DFT results

According to evGW0@r²SCAN, orthorhombic MgPbSe2 [Amm2] has a theoretical band gap of 1.33 eV. According to PBEsol, KYS2 [R-3m] (on the lattice of KLaS2) has a theoretical band gap of 2.50 eV. Experiment gives KYS2 (R-3m) an optical gap of 4.01 eV (at room temperature, from photoluminescence excitation spectra, on an Eu-doped single crystal). At the HSE06 level, tetragonal Al3CuP2Se2 [P-4m2] shows a theoretical band gap of 1.93 eV. At the AM05 level, HgMg4Se2Te3 [R3m] shows a theoretical band gap of 0.99 eV. At the HSE06 level, tetragonal Sn4SSeTe2 [P4/mmm] shows a theoretical band gap of 0.00 eV. According to HSE06, trigonal Al4In2As5P [P3m1] has a theoretical band gap of 1.75 eV. According to MS-B86bl, ScTi2Mn3 [P4/mmm] (remark: doubtful) has a theoretical band gap of 0.00 eV. According to HSE06, monoclinic FeCaOTe [P21/m] (+2% biaxial strain parallel to (001)) has a theoretical band gap of 2.57 eV. According to r²SCAN+rVV10, tetragonal BaSbTe2F [P4/mmm] has a theoretical band gap of 0.00 eV. According to rVV10, C2N2Te3 [Pnma] has a theoretical band gap of 1.26 eV. According to r²SCAN+SOC, AgAl5 [P-3m1] has a theoretical band gap of 0.00 eV. At the r²SCAN+rVV10 level, monoclinic HfSn2Cl8 [C2/m] shows a theoretical band gap of 3.20 eV. At the HSE06+D3 level, rhombohedral N [R-3c] shows a theoretical band gap of 9.53 eV. In experiments on N2 (Pa-3), the optical gap is 8.5 eV (film, 6 K, VUV absorption). According to PBEsol, monoclinic Au3Cu3Pt2 [P2/m] (P2/m chemical order, 67% hetero-pairs) has a theoretical band gap of 0.00 eV. According to HSE06, monoclinic Zn4HgS2Te3 [Cm] has a theoretical band gap of 1.49 eV. At the PBEsol level, rhombohedral RuNaO3 [R-3m] shows a theoretical band gap of 0.00 eV. At the HSE06 level, triclinic TlIBr6 [P-1] (same cell size and shape as KIBr6) shows a theoretical band gap of 2.53 eV. According to LDA, WFeNi6 [P4/mmm] (at 10 GPa) has a theoretical band gap of 0.00 eV. At the HSEsol level, tetragonal InAuZr [P-42m] shows a theoretical band gap of 0.00 eV. According to WC, tetragonal Nb4Ti [I4/m] has a theoretical band gap of 0.00 eV. At the HSE06 level, trigonal In4CuCo3 [P3m1] shows a theoretical band gap of 0.00 eV. At the PBEsol level, monoclinic KO3Br [P21/m] (same cell size and shape as KO3Cl) shows a theoretical band gap of 4.09 eV. At the HSE06+D3(BJ) level, orthorhombic C6H10N2O4 [Ibam] (at 1.5 GPa) shows a theoretical band gap of 2.35 eV. According to HISS, monoclinic Bi3Au3Te5Se [Cm] (same cell size and shape as In3Bi3Te5Se) has a theoretical band gap of 1.30 eV. According to PBEsol+DMFT, tetragonal Sn2CuV [P4/mmm] (remark: not the ground state) has a theoretical band gap of 0.00 eV. At the HSE06 level, tetragonal ZnMgBa2N [P4/mmm] shows a theoretical band gap of 0.00 eV. According to DSH, tetragonal CdYAsO [P4/nmm] (same cell size and shape as YZnAsO) has a theoretical band gap of 1.80 eV. At the HSE06+D3(BJ) level, trigonal Bi2Se3 [P-3m1] shows a theoretical band gap of 0.79 eV. Experimentally, Bi2Se3 (phase not stated) has a band gap of 0.3 eV (bulk, approximate). At the LDA level, orthorhombic Mn2CaC2 [Fddd] (in the ferromagnetic phase) shows a theoretical band gap of 0.00 eV. According to HSE06+D3(BJ), α-SnO [P4/nmm] (+1.2% shear strain between [001] and [110]) has a theoretical band gap of 0.34 eV. Measurements on unstrained SnO (P4/nmm) find a band gap of 0.7 eV (indirect, approximate). According to HSEsol, Cu2CdGeTe4 [I-4] (-1.5% biaxial strain in the (001) plane) has a theoretical band gap of 0.38 eV. According to HSE06, Ga2SiSe [I-42d] (+1.5% shear strain between [100] and [001]) has a theoretical band gap of 1.73 eV.